Computed values

With GW (G₀W₀@PBE), we obtain for Ga4Se3S in R3m (+1.6% biaxial strain in the (0001) plane) a computed minimum vertical band gap of 1.389 eV.
Calculations on Cd<sub>3</sub>Mg<sub>5</sub>S<sub>8</sub> in P222 (+1% uniaxial strain along [100], other dimensions held) with HSE06@PBE yield a computed minimum vertical band gap of 3.364 eV.
With HSE06@PBE, we obtain for Cd6S3Se2Te in Cm (-0.5% uniaxial strain along [001]) a computed minimum vertical band gap of 1.304 eV.
Calculations on MgGeN2 in P3m1 with hybrid DFT (HSE06) yield a computed minimum vertical band gap of 1.435 eV. As measured, MgGeN2 (Pna21) has a band gap of 4.28 eV (film, optical transmittance).
Calculations on a two-dimensional crystal of SnSSe with HSE06@PBE yield a computed minimum vertical band gap of 2.092 eV.
With HSE06@PBE, we obtain for Al<sub>4</sub>Ga<sub>2</sub>PAs<sub>5</sub> in P3m1 a computed minimum vertical band gap of 1.804 eV.
With HSEsol, we obtain for LiTaO<sub>3</sub> (lithium tantalate) in P4/mbm a computed minimum vertical band gap of 4.094 eV. When LiTaO3 (R3c) is measured, the smallest direct gap is 4.9 eV (298 K).
With hybrid DFT (HSE06), we obtain for a sheet of Bi2S3 (+2% biaxial strain in its plane) a computed minimum vertical band gap of 2.106 eV.
With DFT (PBE), we obtain for TiZrSn<sub>2</sub>O<sub>6</sub> in P4mm (at 8 GPa) a computed minimum vertical band gap of 2.276 eV.
Calculations on Al<sub>3</sub>GaN<sub>4</sub> in P-43m (-3% biaxial strain in the (001) plane) with PBE+D3 yield a computed minimum vertical band gap of 3.262 eV. Measurements on Al0.75Ga0.25N (alloy, wurtzite, P63mc) find a band gap of 5.25 eV (film, 300 K, deep-UV photoluminescence).
With hybrid DFT (HSE06), we obtain for ZrLi<sub>8</sub>O<sub>6</sub> in R-3 a computed minimum vertical band gap of 6.947 eV.
Calculations on beta-lithium orthovanadate with DFT (PBEsol) yield a computed minimum vertical band gap of 4.068 eV. Measurements on it find an optical gap of 3.87 eV (single crystal, UV-visible transmission edge).